DFT results

Formula	Space group	Case	Functional	Result	measured
Ga2SiS	I-42d	temperature: 300	Boltzmann equation in r²SCAN	r2SCAN direction-averaged lattice thermal conductivity κL at room temperature 13.1 W/(m·K); r2SCAN BTE phonon thermal conductivity κph in the direction of poorest heat conduction at room temperature 12.69 W/(m·K); ratio of maximum to minimum directional lattice thermal conductivity at room temperature from the Boltzmann transport equation with the r2SCAN functional 1.09; mean phonon Γ/ω at room temperature (r2SCAN BTE) 1.45 %; fraction of the phonon thermal conductivity carried by interband tunneling at room temperature (r2SCAN BTE) 1.35 %	-
AlSBr	P213	-	DFT-r2SCAN	volume per atom 28 A^3/atom	-
BiRhO3	Pnma	-	DFT-r2SCAN	volume per atom 12 A^3/atom	-
AlMo(BO3)2	R-3	temperature: 300	Boltzmann equation in r²SCAN	mean phonon Γ/ω at room temperature (r2SCAN BTE) 0.61 %; fraction of the phonon thermal conductivity carried by interband tunneling at room temperature (r2SCAN BTE) 0.90 %	-
Co4Ge3Sb6Se3	R-3	(02-21)-oriented surface, no spin	DFT-r2SCAN	surface energy σ 0.9 J m-2	-
PbAl2Te4	I422	-	DFT-r2SCAN	net spin moment 0.0 Bohr magnetons per atom	-
Pd2SnO6	P-31m	temperature: 300	Boltzmann equation in PET-MAD, on a structure that the potential relaxed and DFT didn't	relative weight of the Wigner coherence term in κ_lat at room temperature (BTE with an ML interatomic potential) 1.04 %; relative contribution of four-phonon processes to the scattering of heat-carrying modes at room temperature, from the Boltzmann transport equation with a machine-learned potential 3.4 %; MFP below which phonons contribute 50% of κ_lat at room temperature (ML potential, BTE) 80.3 nm; a-axis lattice thermal conductivity at room temperature (BTE, machine-learned potential) 23.54 W/(m·K); κL along b at room temperature (BTE, MLIP) 23.54 W/(m·K); c-axis lattice thermal conductivity at room temperature from the Boltzmann transport equation with a machine-learned potential 19.77 W/(m·K)	-
ScRh(BO3)2	R-3	temperature: 300	DFT-r2SCAN	maximum directional lattice thermal conductivity at room temperature from the Boltzmann transport equation with r2SCAN 29.08 W/(m·K); average LTC at room temperature excluding isotope scattering, from r2SCAN Boltzmann transport calculations 26.27 W/(m·K); 4ph scattering rate Γ_4ph normalised by the total rate for heat-carrying modes at room temperature (BTE with r2SCAN force constants) 2.8 %; phonon mean free path at 50% cumulative lattice thermal conductivity at room temperature (BTE, r2SCAN) 71.4 nm; r2SCAN phonon thermal conductivity in the a direction at room temperature from Boltzmann transport theory 29.08 W/(m·K); κph(300 K) parallel to b from the Peierls–Boltzmann equation at the r²SCAN level 29.08 W/(m·K)	-
VTiB2	Amm2	-	DFT-PBEsol	volume per atom 10 A^3/atom	-
Zn3Fe	R-3m	-	r²SCAN, from the Fermi surface	average Drude plasma frequency 2.60 eV	-
AuLaGe	P63mc	-	DFT-r2SCAN	volume per atom 24 A^3/atom	volume = 23.45 Å³/atom (diffraction)
Ga5Zn3Ba4	P-6m2	-	DFT-r2SCAN	calculated band-gap energy 0.0 eV	-